Calculated properties

Cu₃MgSi₄O₁₂ (P2₁/m)
functional: r2SCAN+U
volume per atom: 12 A^3/atom

NiCo₃F₁₂ (C2/c)
functional: r2SCAN+U
ΔE_f: -2.1 eV per atom

B2 NiAl (Pm-3m)
functional: r²SCAN
shear elastic modulus: 84 GPa
Young's modulus (Y): 218 GPa
measured: shear modulus 71.5 GPa (polycrystal, 295 K), Young's modulus 183.1 GPa (ultrasonic pulse-echo)

Fe₂B₃ (Cmcm)
functional: r²SCAN
largest atom-resolved magnetic moment: 2.29 μ_B
μ_0M_s: 0.00 T
spin polarization ratio at the Fermi energy (absolute value): 0.00 %
energy of the lowest non-ferromagnetic order relative to the ferromagnetic state: -27 meV per magnetic atom

Pt₄CuSb₃ (C2)
functional: r2SCAN+rVV10
magnetic moment: 0.0 μ_B/atom

AgAu₂BiO (P2₁/c)
functional: r2SCAN+rVV10
ρ: 13.19 g/cm^3
decomposition energy ΔE_d (compound minus competing phases): 48 meV atom⁻¹
crystal binding energy relative to isolated atoms: 3.68 eV per atom
DOS(E_F): 0.19 per eV per atom

U₄Co₄GaAl (P4/m)
functional: PBEsol
bulk modulus: 165 GPa

MnCoAsF (Pmmn)
functional: r2SCAN+rVV10
volume per atom: 15 A^3/atom

barium dimolybdate (P2₁/c), treated as non-magnetic
functional: r²SCAN
ΔE_f: -2.5 eV per atom

ZrTcO₄ (I4̄m2)
functional: r²SCAN
ΔE_f: -2.6 eV per atom

HfZr₄C₄ (P2/c)
functional: r²SCAN
ΔE_f: -1.0 eV per atom

Al₂WO₆ (P4₂/mnm)
functional: HSE06
calculated VBM–CBM gap: 3.1 eV

Be4MnO5 (R3m)
functional: r2SCAN+U
volume per atom: 8 A^3/atom

Na₂Ba₅Sr₁₀Si₃₂ (P1)
functional: r²SCAN
ρ: 3.17 g/cm^3
decomposition energy ΔE_d (compound minus competing phases): 31 meV atom⁻¹
crystal binding energy relative to isolated atoms: 4.04 eV per atom

VSi2 (I4/mmm)
functional: r²SCAN
volume per atom: 13 A^3/atom
measured: VSi2 (P6422): volume 12.82 Å³/atom (diffraction)

MgCr(O₂)(PO₄) (C2/m)
functional: r2SCAN+U
volume per atom: 11 A^3/atom